DFT results

Calculations on wurtzite AlSb (ε_biax = +1% in the (0001) plane, all other strains zero) with HSE06@PBE yield a calculated energy band gap of 1.37 eV. Measurements on unstrained AlSb (zincblende, F-43m) find a band gap of 1.6 eV (0 K).
With HSE06@PBE, we obtain for hexagonal K₃Sb (at 2 gigapascals) a calculated energy band gap of 1.22 eV. Measurements on K3Sb (hexagonal, Na3As type, P63/mmc) find a band gap of 1.1 eV (n-type).
With r2SCAN, we obtain for cubic NiO₆Sr₂W a calculated energy band gap of 2.48 eV. Experiment gives NiO6Sr2W (I4/m) a band gap of 3.17 eV (powder, diffuse reflectance).
With LAK, we obtain for CrNbO₁₀S₂ (P4, #75) a calculated energy band gap of 0.00 eV.
Calculations on MnNbZr (Imma, #74) (+0.8% uniaxial strain parallel to [001]) with PBE yield a calculated energy band gap of 0.00 eV.
With rev-vdW-DF2, we obtain for AuInSTe (I212121) a calculated energy band gap of 0.00 eV.
With HSE06@PBE, we obtain for Lu2CdS4 (Fd-3m) (+0.8% biaxial strain in the (001) plane) a calculated energy band gap of 2.15 eV. In the lab, unstrained Lu2CdS4 (Fd-3m) shows a band gap of 2.5 eV (powder, 300 K, optical).
With HSE06@PBE, we obtain for GaIn₂Se₃ (C2/m, #12) ((001) in-plane biaxial strain of -4.5%) a calculated energy band gap of 1.68 eV.
Calculations on rutile TiO2 (P42/mnm) (+0.5% biaxial strain in the (001) plane) with PBE yield a calculated energy band gap of 1.90 eV. Experimentally, unstrained TiO2 (rutile, P42/mnm) has a band gap of 3.06 eV (298 K).
Calculations on AlAs₂Ga₃PSb (Pm, #6) with PBE0@PBE yield a calculated energy band gap of 1.81 eV.
Calculations on C₁₂LiZn (P6/mmm, #191) with r2SCAN yield a calculated energy band gap of 0.00 eV.
With HSE06@PBE, we obtain for NaO₂STa (P4/mmm, #123) ((110) in-plane biaxial strain of -2%) a calculated energy band gap of 2.55 eV.
Calculations on Ti2CSi (Pmc21) with RPBE yield a calculated energy band gap of 0.00 eV.
With LDA, we obtain for Sb2GaN3 (Cm) (on the lattice of In2GaN3) a calculated energy band gap of 0.00 eV.
With GW (G0W0@PBEsol), we obtain for AgClCsF (P4/mmm, #123) a calculated energy band gap of 2.95 eV.
With SCAN, we obtain for As₄BaFe₄K (C2/m, #12) a calculated energy band gap of 0.00 eV.
Calculations on rutile SnO2 (P42/mnm) with HSE06@PBE yield a calculated energy band gap of 2.72 eV. Measurements on SnO2 (P42/mnm) find a band gap of 3.6 eV (bulk).
With PBE, we obtain for zinc-blende AlP (F-43m) (+3.38% shear strain between [110] and [001]) a calculated energy band gap of 1.44 eV. In experiments on unstrained AlP (adamantine, F-43m), the band gap is 2.41 eV (300 K).
Calculations on ordered Ga₀.₁₂₅Al₀.₈₇₅P (Pm, #6) (+2% uniaxial strain parallel to [010]) with HSE06 yield a calculated energy band gap of 2.31 eV.
Calculations on an isolated sheet of ordered W₀.₅Mo₀.₅S₂ with PBEsol yield a calculated energy band gap of 1.81 eV.
Calculations on MgAl2 (Fd-3m) (+1.5% biaxial strain in the (001) plane, other dimensions held) with PBE yield a calculated energy band gap of 0.00 eV.
Calculations on an isolated sheet of BiSbSe₄Sn with HSE06@PBE yield a calculated energy band gap of 0.79 eV.
Calculations on W2V2S5Te3 (Cm) with rev-vdW-DF2 yield a calculated energy band gap of 0.00 eV.
With PBE, we obtain for Ag₃Cu₃N₂ (P4̄m2, #115) a calculated energy band gap of 0.51 eV.
Calculations on Al₂GaInN₄ (Cm, #8) (-1.2% uniaxial strain parallel to [010]) with LDA yield a calculated energy band gap of 1.88 eV.
With r2SCAN, we obtain for Nb₂O₁₀TaV (Pm, #6) a calculated energy band gap of 2.03 eV.
With TPSS, we obtain for CoIrNiSi₆ (I4mm, #107) (at 12 gigapascals) a calculated energy band gap of 0.00 eV.
Calculations on ordered Hf₀.₅Zr₀.₅N (P4/mmm, #123) ((001) in-plane biaxial strain of +1.6%) with WC yield a calculated energy band gap of 0.00 eV.
With GLLB-SC, we obtain for GeSi₃Sn₂ (Imm2, #44) ((001) in-plane biaxial strain of +0.5%) a calculated energy band gap of 0.40 eV.
Calculations on GeHf₂Ni₂Si (Pmn2₁, #31) with r2SCAN yield a calculated energy band gap of 0.00 eV.
Calculations on CsHgI₆PdRb (P4/nmm, #129) with r²SCAN+D3(BJ)-ATM yield a calculated energy band gap of 1.17 eV.
Calculations on ordered GaTe₀.₅Se₀.₅ (R3m, #160) with PBE+D4 yield a calculated energy band gap of 0.26 eV. As measured, GaTe0.5Se0.5 (alloy, monoclinic, C2/m) has a band gap of 1.8 eV (nanostructure, photoluminescence).